bct C (I4/mmm), (101) surface, 8.6 Å film, hydrogen-capped
functional: DFT (PBE)
calculated band gap E<sub>g</sub>: 2.11 eV
experimental value: bulk C (phase not stated): band gap = 5.47 eV (indirect)

BiTeCl (P63mc), sheet, 2 layers
functional: PBE+D3
calculated band gap E<sub>g</sub>: 1.02 eV
experimental value: bulk BiTeCl (polar hexagonal layered, P63mc): band gap = 0.7 eV (optical spectroscopy)

stishovite (SiO<sub>2</sub>) (P4<sub>2</sub>/mnm), (001) surface plane, thickness t = 4.0 Å
functional: DFT (PBEsol)
calculated band gap E<sub>g</sub>: 1.95 eV
experimental value: bulk SiO2 (P42/mnm): optical gap = 8.75 eV (single crystal, 290 K, optical absorption threshold)

LaNi<sub>2</sub>P<sub>2</sub> (100) surface (I4/mmm), thickness t = 7.9 Å
functional: DFT-LDA
calculated band gap E<sub>g</sub>: 0.00 eV
experimental value: bulk LaNi2P2 (I4/mmm): band gap = 0 eV (a metal, no gap)

BaSr2O3 (P-3m1)
functional: DFT (PBEsol)
calculated band gap E<sub>g</sub>: 2.62 eV

ThSi2 (I41/amd), (110) surface, 5.8 Å film
functional: r2SCAN meta-GGA
calculated band gap E<sub>g</sub>: 0.00 eV
experimental value: bulk ThSi2 (ThSi2 type (tI12), I41/amd): band gap = 0 eV (a metal, no gap)

Li2HCl (R-3m), (10-10) surface, 6.7 Å film
functional: DFT (PBEsol)
calculated band gap E<sub>g</sub>: 2.96 eV

NaBiSeTe (11-20) surface (R3m), thickness t = 8.7 Å
functional: LAK
calculated band gap E<sub>g</sub>: 1.66 eV

SnSiGe<sub>2</sub> (11-20) surface (P3m1), slab thickness 6.2 Å, H-passivated
functional: r2SCAN meta-GGA
calculated band gap E<sub>g</sub>: 2.10 eV

WSSe (R3m), sheet, 3 layers thick
functional: r2SCAN+rVV10
calculated band gap E<sub>g</sub>: 0.64 eV
experimental value: WSSe (R3m): optical gap = 1.84 eV (film, 1 layer, photoluminescence band centre)

Sn<sub>2</sub>SSe<sub>3</sub> (Cm), sheet, 3 layers thick
functional: PBEsol+D3
calculated band gap E<sub>g</sub>: 0.78 eV

GeSb<sub>2</sub>Se<sub>4</sub> (R3m)
functional: DFT-LDA
calculated band gap E<sub>g</sub>: 0.21 eV

3R-MoSSe, sheet, 2 layers thick
functional: PBE+D3(BJ)
calculated band gap E<sub>g</sub>: 0.83 eV
experimental value: MoSSe (Janus 1H monolayer, P3m1): optical gap = 1.75 eV (monolayer, 77 K, photoluminescence)

Ge7C (P3m1), (11-20) surface, 5.7 Å film
functional: r2SCAN meta-GGA
calculated band gap E<sub>g</sub>: 0.00 eV

Al2GaInO8Si (Cm)
functional: DFT (PBE)
calculated band gap E<sub>g</sub>: 2.21 eV

Mg<sub>4</sub>SiGe<sub>3</sub>N<sub>8</sub> (P1)
functional: HSE06@PBE
calculated band gap E<sub>g</sub>: 4.54 eV